Simulation summary

As measured, unstrained TiCo2 (Fd-3m) has a volume of 12.55 Å³/atom (diffraction).
Task: estimate the GGA-PBEsol result for C15 TiCo2 (space group Fd-3m) (+3% biaxial strain in the (110) plane).
Answer: volume 12.2 Å³ per atom

Task: estimate the PET-OMAD-S (machine-learned potential) result for MgCdHg2Se4 (space group I-42m).
Answer: volume 27.9 Å³ per atom